Simulation summary

We ran r2SCAN on NbO$_4$Tl [P2$_1$2$_1$2, orthorhombic] and found that its volume is 12.9 Å³/atom.

When Pb3UO6 [C2/c] is calculated with PBEsol, the volume is 17.7 Å³/atom. Measurements on Pb3UO6 (Pnma) find a volume of 17.39 Å³/atom (diffraction).